DFT results

Crystal & Symmetry & Case & Theory & Remark & Average volume per atom [Å³/atom] & measured \\
\hline
RuCo$_{3}$Ni$_{3}$ & R3m, rhombohedral & - & DFT (PBEsol) & - & 11 & - \\
Ag$_{3}$Te$_{6}$BrCl$_{2}$ & P1, triclinic & at 6 gigapascals & DFT (PBEsol) & - & 24 & - \\
InGaAsSb & Pmmn, orthorhombic & - & DFT (PBEsol) & - & 22 & - \\
LaPdPb$_{2}$ & Cmcm, orthorhombic & - & r2SCAN+SOC & - & 27 & - \\
Nb$_{2}$Se & C2/m, monoclinic & - & GFN1-xTB (tight binding) & - & 18 & volume = 18.51 Å³/atom (diffraction) \\
coesite (SiO2) & C2/c & -2.4% uniaxial strain along [001] & non-SCC DFTB (tight binding) & - & 11 & unstrained SiO2 (C2/c): volume = 12.71 Å³/atom (diffraction) \\
Zr$_{4}$NiGa & P4/mcc, tetragonal & at 9 gigapascals & DFT (PBEsol) & - & 18 & - \\
Nb$_{5}$VCoCu & Pmm2, orthorhombic & - & r2SCAN meta-GGA & - & 16 & - \\
VRh & P4/mmm, tetragonal & +2% strain applied along the [100] axis & DFT (PBEsol) & - & 13 & unstrained VRh (P4/mmm): volume = 13.58 Å³/atom (diffraction) \\
Cr$_{3}$Se$_{4}$ & P$\bar{1}$, triclinic & under biaxial strain of -1.5% in the (001) plane & DFT (PBEsol) & - & 17 & - \\
YRh3Si2 & P6/mmm & - & DFT (PBEsol) & - & 16 & - \\
Li2YScTe4 & Imma & - & r2SCAN meta-GGA & - & 28 & - \\
NbMo$_{3}$Se$_{7}$Te & P3m1, trigonal & under biaxial strain of -2% in the (0001) plane & rev-vdW-DF2 & - & 21 & - \\
lutetium scandate & R3c, rhombohedral & - & r2SCAN meta-GGA & - & 13 & - \\
MnFePd$_{2}$ & I4/mmm, tetragonal & - & r2SCAN-L & not the ground state & 15 & - \\
CdGa2O4 & P-42m & - & WC & - & 14 & - \\
Rb2LaBiSe4 & P2/m & at 1 GPa & r2SCAN meta-GGA & - & 32 & - \\
LaSm$_{3}$N$_{4}$ & Pm$\bar{3}$m, cubic & - & DFT (PBEsol) & - & 16 & - \\
face-centered cubic cobalt & - & - & PET-OMat-S (machine-learned potential) & - & 11 & volume = 11.17 Å³/atom (diffraction) \\
Mg$_{5}$Sc$_{3}$ & Cmmm, orthorhombic & - & HSE06 hybrid DFT & - & 23 & - \\
PtPdGe$_{2}$ & Pmn2$_{1}$, orthorhombic & under biaxial strain of +0.75% in the (001) plane & DFT (PBEsol) & - & 16 & - \\
Bi2O2Se & I4/mmm & - & DFT-LDA & - & 18 & volume = 18.49 Å³/atom (diffraction) \\
Mo$_{3}$Rh$_{4}$Co & Cmm2, orthorhombic & - & DFT (PBEsol) & - & 14 & - \\
lead metastannate & I4/mcm, tetragonal & - & HSE06 hybrid DFT & - & 13 & PbSnO3 (Fd-3m): volume = 15.39 Å³/atom (diffraction) \\
tetragonal indium monotelluride & I4/mcm, tetragonal & under biaxial strain of -2.4% in the (100) plane & r2SCAN+SOC & - & 32 & unstrained InTe (Fm-3m): volume = 29.22 Å³/atom (diffraction) \\
FeNiAs & P$\bar{6}$2m, hexagonal & - & DFT (PBEsol) & - & 12 & - \\
potassium pentaselenide & C2/m, monoclinic & at 2 gigapascals & r2SCAN meta-GGA & - & 27 & - \\
W$_{2}$Au$_{10}$Zn$_{3}$Pd & Amm2, orthorhombic & under biaxial strain of -1.5% in the (001) plane & r2SCAN meta-GGA & - & 16 & - \\
Cd3Be5Se4Te4 & R3m & - & PET-OMat-S (machine-learned potential) & - & 25 & - \\
Ta$_{2}$Nb$_{2}$CN$_{3}$ & Cm, monoclinic & -3% strain applied along the [100] axis & DFT (PBEsol) & - & 10 & - \\
Ta$_{6}$PdGa & Pm$\bar{3}$, cubic & - & MS-B86bl & - & 17 & - \\
Ga3Se2S & P3m1 & -1.5% biaxial strain in the (0001) plane & HSE06+D3 & - & 23 & - \\